Computed values

Cs$_3$SbF$_6$ (space group No. 146)
functional: MS-PBEl
calculated smallest direct gap: 4.893 eV

ordered In0.2Ga0.2Al0.6Sb (space group #160)
functional: r2SCAN
volume: 30.5 Å³/atom

YP (space group Fm-3m)
functional: r2SCAN
remark: without LO-TO splitting
highest zone-center phonon frequency: 237 cm-1

UNi$_4$Al (space group No. 216), (001)-plane biaxial strain: +3%
functional: HSE06
lowest optical phonon at the zone centre (negative if imaginary): -74.21 cm⁻¹

Pt$_5$ZnSi (space group No. 123)
functional: HISS+SOC
calculated band gap: 0.00 eV

BaMg$_2$P$_2$O$_8$ (space group No. 147), (0001)-plane biaxial strain: -2%
functional: TASK
remark: doubtful
hole mass (harmonic mean over directions): 5.454 m_e

Ti$_2$Co$_3$Ge (space group No. 194)
functional: SevenNet-0 (machine-learned potential)
shear modulus (Hill average): 57.82 GPa
Young's modulus (Hill average): 157.7 GPa
elastic constant C11: 283.4 GPa
elastic constant C12: 140.8 GPa
elastic constant C13: 146.4 GPa
elastic constant C33: 308.9 GPa

La$_6$BiSbS$_6$ (space group No. 8)
functional: r2SCAN
calculated band gap: 1.13 eV

C$_{32}$H$_{30}$O$_8$S$_2$ (space group No. 2), at p = 1.5 GPa
functional: r2SCAN+D3(BJ)
remark: doubtful: the cell isn't fully relaxed
volume: 8.6 Å³/atom
experiment: C32H30O8S2 (P-1) at ambient pressure: volume 9.78 Å³/atom (100 K, diffraction)

Y2CoTiO6 (space group R-3)
functional: WC
net magnetic moment: 0.30 μB/atom

Cu$_2$GaFeO$_4$ (space group No. 187)
functional: PBEsol
remark: doubtful
volume: 10.3 Å³/atom

CaPtGe$_2$ (space group No. 166)
functional: MACE-MPA-0 (machine-learned potential)
elastic constant C44: 29.02 GPa
Poisson's ratio (Hill average): 0.366
longitudinal speed of sound in a polycrystal: 3.428 km/s
transverse speed of sound in a polycrystal: 1.574 km/s
elastic Debye temperature: 192.9 K

N$_2$O (space group No. 62), +1.12% shear deformation between [001] and [100]
functional: r2SCAN+D3(BJ)
remark: doubtful
hole mass (harmonic mean over directions): 7.315 m_e

spinel Ni$_2$GeO$_4$
functional: HSE06
shear modulus (Hill average): 92.52 GPa
Young's modulus (Hill average): 241.6 GPa
elastic constant C11: 317.4 GPa
elastic constant C12: 151.6 GPa
elastic constant C44: 99.55 GPa
largest spin moment on one atom: 1.740 μB
experiment: ordered moment 2.2 μB (cubic, for Ni, 4.2 K)

Sc4BiSe3 (space group P2/c)
functional: PBEsol
volume: 21.2 Å³/atom

Y$_5$C (space group No. 166)
functional: TASK
density of states within about 0.2 eV of the Fermi level: 1.019 states/eV per atom

LaPdCuLi (space group R3m)
functional: HSE06
formation energy: -0.47 eV/atom

La$_2$Ru$_4$GeSb$_3$ (space group No. 115)
functional: SevenNet-0 (machine-learned potential)
remark: without LO-TO splitting
highest zone-center phonon frequency: 193 cm-1

Ge$_2$H$_6$Zn (space group No. 14)
functional: revM06
calculated smallest direct gap: 5.254 eV

Ba2HfOS3 (space group Immm), +0.5% biaxial strain in the (001) plane
functional: SevenNet-0 (machine-learned potential)
energy relative to the unstrained cell: 0.657 meV/atom
mean in-plane stress, positive in tension: 0.851 GPa

Zr4WN4 (space group I4/m)
functional: PBEsol
density of states within about 0.2 eV of the Fermi level: 0.212 states/eV per atom

Zr$_3$Ru$_2$Pt (space group No. 123)
functional: r2SCAN-L
remark: doubtful
density of states within about 0.2 eV of the Fermi level: 0.653 states/eV per atom

InBi (space group P-6m2), +2% uniaxial strain along [0001]
functional: WC
calculated band gap: 0.00 eV

NiTeMoO$_6$ (space group No. 18)
functional: r2SCAN+rVV10
remark: not the ground state; doubtful
mean electron effective mass: 2.22 m_e